## KNaLi6Pb2O8 in P1
r²SCAN results
remark: doubtful
hole effective mass mh* harmonically averaged over directions: 4.273 m₀

## 2H epsilon-GaSe, nanosheet, thickness of 4 layers
PBE+D3(BJ) results
electron affinity: 4.06 eV
measured: GaSe (phase not stated): electron affinity = 3.35 eV

## tetragonal SnNiCoSi(110) surface in P4mm, No. 99, 6.8 Å slab
DFT-LDA results
work function Φ: 4.73 eV

## tetragonal In4AgNi(100) surface in I422, No. 97, 13.3 Å slab
GGA-PBEsol results
work function Φ: 4.03 eV

## tetragonal Al2CoRh in P4/mmm, No. 123, Pd-for-Rh substitution (PdRh), 25% Pd doping
WC results
near-Fermi-level density of states (DOS, window half-width ≈ 0.4 eV): 0.400 states/eV per atom
spin polarization near EF: 18.43 %
total spin magnetic moment of the cell: 1.73 Bohr magnetons
maximum spin magnetic moment on a single atom: 0.477 Bohr magnetons

## monoclinic RuAs4(010) surface in P2_1/c, No. 14, 5.1 Å slab
r²SCAN results
E_surf: 0.83 J m-2

## Li2PtSb in F-43m, neutral Pt vacancy, 32-atom cell, from the pure elements
GGA-PBE results
E_form: 1.53 eV

## tetragonal SnHfO4 in I4_1md, No. 109
HSE06@PBE results
calculated energy band gap: 4.09 eV

## niccolite (NiAs), (11-20) slab, 7.3 Å slab
GGA-PBEsol results
remark: doubtful: it includes the strain energy of another functional's geometry
E_surf: 1.14 J m-2

## tetragonal Al2CuRh(110) surface in P4/mmm, No. 123, 8.4 Å slab
GGA-PBE results
near-Fermi-level density of states (DOS, window half-width ≈ 0.2 eV): 0.428 states/eV per atom

## wurtzite AlAs in P63mc
GGA-PBE results
cell volume per atom: 23.5 Å3/atom
measured: AlAs (F-43m): volume = 22.67 Å³/atom (diffraction)

## Ru2PtNi in Pmmm, (110) surface, 8.7 Å film
r²SCAN results
calculated energy band gap: 0.00 eV

## trigonal AlY2InN4(11-20) surface in P3m1, No. 156, 9.0 Å slab
RPBE results
remark: doubtful: it includes the strain energy of another functional's geometry
E_surf: 0.81 J m-2

## orthorhombic MoW2Si6(001) surface in C222, No. 21, 6.6 Å slab
r²SCAN results
work function Φ: 4.25 eV

## WSnS4, nanosheet
GGA-PBEsol results
work function Φ: 5.79 eV

## hexagonal CoAl(11-20) surface in P-6m2, No. 187, 6.8 Å slab
GGA-PBEsol results
E_surf: 2.26 J m-2

## tetragonal CuLiO in I4/mmm, No. 139
GGA-PBE results
remark: doubtful: it includes the strain energy of another functional's geometry
formation energy from the elements: -1.19 eV/atom
measured: formation enthalpy = -391.1 kJ/mol, or -1.351 eV/atom (powder, 298 K, HCl solution calorimetry at room temperature)

## orthorhombic ordered Hf0.5Ti0.5Si2 in F222, No. 22
AM05 results
near-Fermi-level density of states (DOS, window half-width ≈ 0.2 eV): 0.335 states/eV per atom

## ScInO3 in R3c, (11-20) surface, 8.1 Å film
vdW-DF results
remark: doubtful: it includes the strain energy of another functional's geometry
E_surf: 1.37 J m-2

## trigonal GaP in P3m1, No. 156, Zn-for-Ga substitution (ZnGa), 1 in every 18 substituted
SevenNet-0+D3(BJ) (machine-learned potential) results
substitution energy E_sub: 0.56 eV

## monoclinic Te2GeO6(010) surface in P2_1/c, No. 14, 10.3 Å slab
HSE06@PBE results
electron affinity: 3.87 eV

## WTi3N4 in P-3m1, neutral Ti vacancy (site 2 of 2), 32-atom cell
DFT-LDA results
mean outward displacement of first-shell atoms from the defect site: 0.091 Å
largest displacement of a host atom: 0.202 Å

## Au, substitutional Ga atom (GaAu), 6.25% Ga doping
GGA-PBE results
unit-cell edge length a: 4.151 Å
average bond length at the dopant site (12 nearest neighbors): 2.912 Å
relative change in volume per atom: -0.423 %

## tetragonal Ti3SrBa2O9 in P4mm, No. 99, Ga-for-Ti substitution (GaTi) (site 3 of 3), 1 in every 6 substituted
GGA-PBE results
unit-cell edge length a: 3.971 Å
c-axis length: 12.32 Å
average bond length at the dopant site (5 nearest neighbors): 2.007 Å
relative change in volume per atom: -0.319 %